DFT results

HSE06 hybrid DFT predicts that TmCrO4 (I4122) (remark: 4f levels left out) has a calculated bandgap energy of 1.93 eV. HSE06 hybrid DFT predicts that VGaMgO4 (Imma, no. 74) has a calculated bandgap energy of 3.03 eV. HSE06 hybrid DFT predicts that C12H16Cl3Cu3N4 (P-1) has a calculated bandgap energy of 2.52 eV. HSE06 hybrid DFT gives MnPS3 (P21/c, no. 14) a calculated bandgap energy of 3.16 eV. Measurements on MnPS3 (C2/m) find a band gap of 3.0 eV. HSE06 hybrid DFT gives LaTeI (Pmmn) a calculated bandgap energy of 2.58 eV. HSE06 hybrid DFT predicts that Ca2CmO4 (Pbam, no. 55) has a calculated bandgap energy of 1.77 eV. r2SCAN meta-GGA gives La2ZnSn (P4/mmm) a calculated bandgap energy of 0.00 eV. r²SCAN+rVV10 predicts that LiGe3SbTe5 (R3m, no. 160) has a calculated bandgap energy of 0.81 eV.